DFT results

CoIrAl2 in P4/mmm | GGA-PBE | magnetization M: 0.02 μB per atom
MnFe2Co in Pmmm | GGA-PBE | magnetization M: 2.07 μB per atom
MgVAsP in P-3m1, SL with (m, n) = (4, 4) | r²SCAN | magnetization M: 0.22 μB per atom
MgFeS2O8 in C2/m, SL with (m, n) = (1, 1) | PBEsol+U | magnetization M: 0.33 μB per atom
VNbO4 in I-4m2 | r²SCAN | magnetization M: 0.33 μB per atom
cobaltous chloride, 2D sheet, two stacked monolayers, same orientation, chlorine above deeper-lying chlorine | rev-vdW-DF2 | magnetization M: 1.00 μB per atom
Mn2CoNiSi2 in P-6m2, 1 + 1 superlattice | RPBE | magnetization M: 0.76 μB per atom
CrPI, 2D sheet, 2L, parallel, top-layer P over bottom-layer Cr | rev-vdW-DF2 | magnetization M: 0.67 μB per atom
FeCoNi in P3m1 | LDA | magnetization M: 1.57 μB per atom; vs measured: Fe0.333Co0.333Ni0.333 (alloy, Fm-3m): saturation moment per atom 1.702 μB (5 K, SQUID magnetometry)
Mn2Co2SbAs in P-4m2, 2 + 2 superlattice | GGA-PBE | magnetization M: 1.00 μB per atom
vanadium(IV) sulfide in I-42d | TPSS | magnetization M: 0.33 μB per atom
CdMnS2 in P3m1 | LDA | magnetization M: 1.25 μB per atom
NiClBr, 2D sheet, bilayer, one layer rotated by 180°, Cl directly above Br | PBE+D3(BJ) | magnetization M: 0.67 μB per atom
NiPtFe2 in P4/mmm, SL with (m, n) = (3, 3) | GGA-PBE (remark: doubtful) | magnetization M: 1.65 μB per atom
MoRu2Co in P-6m2 | GGA-PBE | magnetization M: 0.37 μB per atom
vanadium(IV) telluride, 2D sheet, bilayer, parallel stacking, Te above a hollow site | GGA-PBE | magnetization M: 0.31 μB per atom
CoNi2Cu3 in P3m1 | GGA-PBEsol | magnetization M: 0.37 μB per atom
Ti2CoRuPt2Cu2 in Pmmm, SL with (m, n) = (1, 1) | GGA-PBEsol | magnetization M: 0.01 μB per atom
MnCoPtNi in P4/mmm | GGA-PBE | magnetization M: 1.31 μB per atom
Mn3Fe3Sn2 in P-6m2 | GGA-PBEsol | magnetization M: 1.39 μB per atom
MnNiAs in Pmm2 | GGA-PBE | magnetization M: 0.73 μB per atom
MnFeCo in I4mm | GGA-PBE (remark: doubtful: the cells may be in different spin or electronic states, so their differences needn't come from the stated change) | magnetization M: 0.52 μB per atom
NiSO, 2D sheet, bilayer, one layer rotated by 180°, O directly above S | rev-vdW-DF2 | magnetization M: 0.26 μB per atom
PdIrCo4Pt2 in P2/m, 1 + 1 superlattice | GGA-PBEsol | magnetization M: 1.06 μB per atom
HfMoV2O8 in C222, SL with (m, n) = (1, 1) | GGA-PBEsol | magnetization M: 0.32 μB per atom
TiCrN2 in P4/mmm | TPSS | magnetization M: 0.62 μB per atom
MoVS2Se2 in P3m1 | r²SCAN | magnetization M: 0.16 μB per atom
TiGaAl2Sb2As2 in P-4m2, SL with (m, n) = (2, 2) | GGA-PBE | magnetization M: 0.12 μB per atom
VCo3 in I4/mmm | PW91 | magnetization M: 0.46 μB per atom
Cr2Se2Te, 2D sheet, bilayer, one layer rotated by 180°, Te directly above Se | LDA | magnetization M: 1.20 μB per atom
Mn3Cu3Sn2 in P-6m2, SL with (m, n) = (1, 1) | r²SCAN | magnetization M: 1.39 μB per atom
HfFeNi in Imma, SL with (m, n) = (1, 1) | GGA-PBE | magnetization M: 0.51 μB per atom